First-principles data

| formula | symmetry | case | method | remark | volume [Å³/atom] | measured |
|---|---|---|---|---|---|---|
| PtPdSn$_4$ | No. 123 | - | PET-OMAD-S (machine-learned potential) | - | 22 | - |
| NaTlS$_3$ | No. 8 | - | PBEsol | - | 25 | - |
| NiSi2 | Fm-3m | - | GFN1-xTB (tight binding) | - | 15 | volume 13.17 Å³/atom (diffraction) |
| ZnTe | - | - | r²SCAN | - | 29 | volume 28.08 Å³/atom (diffraction) |
| MnAlIn | Imma | - | PBEsol | not the ground state | 18 | - |
| Ge$_3$SeTe$_2$ | No. 156 | biaxial ε$_∥$ = -1.2%, (0001) plane | PBEsol | - | 24 | - |
| V$_4$Ni | No. 12 | biaxial ε$_∥$ = -3%, (001) plane | MEAM (force field) | - | 13 | - |
| CaWO$_4$ | No. 141 | - | PBEsol | - | 15 | CaWO4 (I41/a): volume 13.04 Å³/atom (298 K, diffraction) |
| AgRhPdZn | No. 216 | - | r²SCAN | - | 15 | - |
| ZrSnO4 | C2/c | - | PET-OMAD-S (machine-learned potential) | - | 11 | - |
| ordered K$_2$S$_{0.5}$Se$_{0.5}$ | No. 12 | - | LDA | - | 27 | - |
| YRu$_2$GeSi | No. 107 | biaxial ε$_∥$ = +3%, (001) plane | PBEsol | - | 17 | - |
| Rh$_2$PdAl | No. 123 | - | PBEsol | - | 14 | - |
| WIr$_2$In | No. 123 | - | LDA | - | 15 | - |
| LiAgTe | No. 216 | - | AM05 | - | 23 | - |
| InAl$_4$As$_2$Sb$_3$ | No. 8 | [010] axis strained uniaxially by +1% | HSE06 | - | 28 | - |